Task: estimate the HSE06 result for FeRuBi2O6 (P4/mmm, #123).
Answer: calculated band gap 0.00 eV

Q: What does revTPSS give for HgCd6Te7 (R3m, #160)?
A: The conduction-band effective mass is 0.04 m0.

Q: What does PET-OMAD-S (machine-learned potential) give for Pb2Nb3Ta3 (R32, #155) (-1.2% biaxial strain in the (0001) plane)?
A: The strain-induced change in total energy is 2.300 meV/atom and the average in-plane stress (σxx + σyy)/2 (tensile > 0) is -1.740 GPa.

Task: estimate the SevenNet-0 (machine-learned potential) result for fluorite-type Al2Au (on the lattice of AuGa2).
Answer: G_VRH 13.91 GPa, polycrystalline Young's modulus (Hill) 39.08 GPa, stiffness matrix element C11 79.51 GPa, stiffness matrix element C12 63.37 GPa, stiffness matrix element C44 20.02 GPa and Poisson's ratio (Voigt–Reuss–Hill average) 0.405

Task: estimate the PBE result for NaHSO4 (P21/c).
Answer: atomic volume 12.5 A^3/atom

Task: estimate the LDA result for Ba2SrSi6 (P-3m1) (+1.5% biaxial strain in the (10-10) plane).
Answer: density of electronic states g(E) within roughly 0.2 eV on either side of the Fermi level 0.294 states/eV per atom

Q: What does LDA give for a two-dimensional crystal of CdI2 (+0.8% biaxial strain in its plane)?
A: The calculated band gap is 2.46 eV.

Task: estimate the PET-OMAD-S (machine-learned potential) result for Tl6VNbO8 (Amm2) (-0.8% biaxial strain in the (001) plane).
Answer: atomic volume 19.1 A^3/atom

Task: estimate the rVV10 result for MoWO6 (P2_1/m, #11) (+1% biaxial strain in the (001) plane).
Answer: hole conductivity effective mass (directional harmonic mean) 1.791 m0, strain-induced change in total energy 2.107 meV/atom and average in-plane stress (σxx + σyy)/2 (tensile > 0) 2.566 GPa

Task: estimate the PBEsol result for tetragonal WSi2 (+2.4% uniaxial strain along [110]) (remark: without LO-TO splitting).
Answer: highest optical phonon frequency at Γ 448 cm-1
Experimentally, WSi2 (I4/mmm) has a highest zone-centre phonon of 450 cm⁻¹ (film, Raman scattering).

Task: estimate the PBE+D3(BJ) result for HfTaS2Se2 (Pm) (+1.5% biaxial strain in the (100) plane).
Answer: longest Se–neighbour distance in the first coordination sphere 2.674 Å and strain perpendicular to the (100) plane -0.567 %

Task: estimate the LDA result for Ga6Zr2C (Fm-3m, #225) (on the lattice of Ti2Ga6C).
Answer: density of electronic states g(E) within roughly 0.2 eV on either side of the Fermi level 0.560 states/eV per atom

Task: estimate the SevenNet-l3i5 (machine-learned potential) result for tetragonal BaTiO3 (P4mm) (+1.6% uniaxial strain along [001]).
Answer: strain-induced change in total energy 0.603 meV/atom and σ (uniaxial, tension positive) 0.865 GPa

Task: estimate the revPBE result for CaF2-type NiSi2 (+1.5% shear strain between [001] and [110]).
Answer: density of electronic states g(E) within roughly 0.2 eV on either side of the Fermi level 0.306 states/eV per atom and average electron speed at the Fermi level 6.814 10⁵ m/s

Task: estimate the PET-OMAD-S (machine-learned potential) result for ZrO2 (P42/nmc) (-1% uniaxial strain along [100]).
Answer: atomic volume 11.0 A^3/atom
In experiments on unstrained ZrO2 (P42/nmc), the volume is 11.13 Å³/atom (diffraction).

Task: estimate the PBE result for GaScN2 (R-3m, #166) (+1% biaxial strain in the (10-10) plane).
Answer: ε(0) 63.2

Task: estimate the PBE result for MoVO5 (I4mm, #107) (on the lattice of HfMoO5).
Answer: density of electronic states g(E) within roughly 0.2 eV on either side of the Fermi level 0.381 states/eV per atom

Q: What does optB88-vdW give for chalcopyrite CdSiAs2 (I-42d, #122) (remark: without LO-TO splitting)?
A: The highest optical phonon frequency at Γ is 364 cm-1.

Task: estimate the PBEsol result for GeSi3 (P2/m, #10) (-0.8% biaxial strain in the (100) plane) (remark: without LO-TO splitting).
Answer: highest optical phonon frequency at Γ 500 cm-1
Experimentally, Si0.75Ge0.25 (diamond-type random alloy, Fd-3m) has a highest zone-centre phonon of 502 cm⁻¹ (film, 300 K, Raman scattering).

Task: estimate the HSE06@PBE result for beta-SiC (-1.2% uniaxial strain along [001]).
Answer: calculated smallest direct gap 5.780 eV
When unstrained SiC (3C, F-43m) is measured, the smallest direct gap is 6.0 eV (298 K).

Q: What does PBEsol give for CoMnSi (Pnma, #62)?
A: The formation energy per atom is -0.49 eV per atom.

Q: What does GW (G₀W₀@PBE) give for Al3P2As (Imm2) (-2.25% uniaxial strain along [001])?
A: The calculated smallest direct gap is 2.313 eV.

Q: What does HSEsol give for ZrFeLa2S6 (Fm-3m, #225)?
A: The calculated smallest direct gap is 1.365 eV.

Task: estimate the PBEsol result for rock salt NbC (Fm-3m, #225) (-4.5% biaxial strain in the (111) plane).
Answer: lowest zone-center optical phonon frequency (negative if imaginary) 597.6 cm-1